hexagonal CoNbSe4 (P-6m2, no. 187), biaxially strained by -0.5% in the (0001) plane by rev-vdW-DF2 -> a-axis length 3.415 angstrom, unit cell dimension c 11.58 angstrom, crystal density 6.639 g/cm3, nearest-neighbor distance averaged over all atoms 2.493 angstrom, distance from cobalt to the closest atom in its first coordination shell 2.387 angstrom, longest Co bond length in the first coordination shell 2.387 angstrom
RuCo2NiSi8 (Cm) by r2SCAN -> a-axis length 12.72 angstrom, unit-cell edge length b 3.779 angstrom, unit cell dimension c 6.658 angstrom, crystal density 5.278 g/cm3, nearest-neighbor distance averaged over all atoms 2.309 angstrom, β (conventional cell) 99.17 degrees
cubic Rb4Ca3CdCl12 (Im-3m, no. 229), uniaxial [001] strain of +1.5% by PBEsol -> electron effective mass m* 0.46 m₀
rhombohedral Hf2Mo3C5 (R-3m, no. 166) by PET-MAD-S 1.6 (machine-learned potential) -> cell volume per atom 11.1 Å³ per atom
rhombohedral Ge2SSe (R-3m, no. 166) by MACE-MPA-0 (machine-learned potential) -> lowest Γ-point phonon frequency excluding acoustic modes (imaginary reported as negative) -58.81 cm⁻¹
GaAs (Fm-3m), on the lattice of InAs by PBEsol+D3 (remark: without LO-TO splitting) -> highest optical phonon frequency at Γ 44 cm⁻¹; vs measured: unstrained GaAs (F-43m): highest zone-centre phonon 269.1 cm⁻¹ (polycrystal, 295 K, micro-Raman)
rhombohedral In2TeS (R-3m, no. 166) by PBEsol -> cell volume per atom 25.4 Å³ per atom
NaLiAs2Se4 (Cm), -2% uniaxial strain along [010] by PET-OMAD-S (machine-learned potential) -> E_strain 2.544 meV per atom, uniaxial stress (+ tensile, − compressive) -1.826 GPa
hexagonal InS (P63/mmc, no. 194) by PBE+D3(BJ) -> lowest Γ-point phonon frequency excluding acoustic modes (imaginary reported as negative) 24.90 cm⁻¹
TaNbN2 (Imm2) by PBEsol -> ΔE_f -1.55 eV/atom
In2GaAl3Sb6 (P3m1) by r2SCAN -> electron effective mass m* 0.06 m₀
α-GeSe (Pnma) by LDA (VWN) (remark: doubtful: it includes the strain energy of another functional's geometry) -> structural energy difference relative to the R3m form 26.93 meV per atom
YGaAl2O6 (R32), +1% biaxial strain in the (0001) plane by SevenNet-l3i5 (machine-learned potential) -> E_strain 2.530 meV per atom, mean in-plane normal stress in the tension-positive convention 3.763 GPa
triclinic NaLiLa2Ti4O12 (P1, no. 1) by PBEsol -> a-axis length 5.393 angstrom, unit-cell edge length b 5.393 angstrom, unit cell dimension c 7.831 angstrom, crystal density 5.040 g/cm3, nearest-neighbor distance averaged over all atoms 1.979 angstrom
orthorhombic LiHS (Pmc21, no. 26) by r2SCAN -> computed energy gap 3.92 eV
trigonal Pb3SiGe4 (P3m1, no. 156), uniaxial [1-100] strain of -0.75% by PBEsol -> computed energy gap 0.00 eV
BaMgSi (P4/nmm) by PET-OMAD-S (machine-learned potential) -> B_0 33 GPa
orthorhombic Li2La2SnSi2 (Cmc21, no. 36) by PET-OMat-S (machine-learned potential) -> cell volume per atom 22.9 Å³ per atom
tetragonal Ba2ZrPbO6 (P4/mmm, no. 123) by PBE -> computed energy gap 0.20 eV
Ti2S3O (Amm2), +1.6% uniaxial strain along [010], other dimensions held by r2SCAN (remark: doubtful: it includes the strain energy of another functional's geometry) -> E_strain -2.418 meV per atom
rhombohedral Sc4Al3N7 (R-3m, no. 166), R-3m site ordering, fraction of unlike pairs = 14% by SCAN (remark: doubtful: it includes the strain energy of another functional's geometry) -> ΔE_f -1.83 eV/atom
tetragonal InPS4 (I-4, no. 82), uniaxial [100] strain of +3% by PBE -> static dielectric constant 9.0
monoclinic CuC5N3H4S (P21, no. 4), 4 GPa by HSEsol -> computed E_g (direct) 2.361 eV
tetragonal CsNaOs4O12 (I-4m2, no. 119) by SevenNet-0 (machine-learned potential) (remark: doubtful) -> ΔE_f -1.18 eV/atom
monoclinic PdNiGeSi (Pm, no. 6) by SevenNet-0 (machine-learned potential) (remark: doubtful: it relaxed to a cell whose proportions differ from the given one's by over 8%) -> cell volume per atom 14.3 Å³ per atom
monoclinic SrSnS2 (P21/c, no. 14) by HSE06@PBE -> computed E_g (direct) 1.823 eV
PbSnCl4, 2D form, in the PbSnBr4 lattice by PBE -> nearest-neighbor distance averaged over all atoms 2.916 angstrom, geometric thickness (center to center of the outermost atoms) 2.872 angstrom, average nearest-neighbor distance at the 3-coordinate Cl site 2.931 angstrom
GdFeO3-type LaVO3, biaxially strained by +1% in the (001) plane by PBE -> cell volume per atom 12.4 Å³ per atom; vs measured: unstrained LaVO3 (Pnma): volume 12.11 Å³/atom (diffraction)
tetragonal SnGeSi14 (P-42m, no. 111) by PET-OMat-S (machine-learned potential) (remark: without LO-TO splitting) -> highest optical phonon frequency at Γ 486 cm⁻¹
tetragonal Bi2OSeCl2 (P-4m2, no. 115) by PBEsol -> cell volume per atom 22.5 Å³ per atom
rhombohedral LaY2ScO6 (R3, no. 146), uniaxial [11-20] strain of -1% by LDA -> computed E_g (direct) 4.459 eV
rock-salt SnSb (Fm-3m), -2% uniaxial strain along [111] by PBE -> E_strain 1.467 meV per atom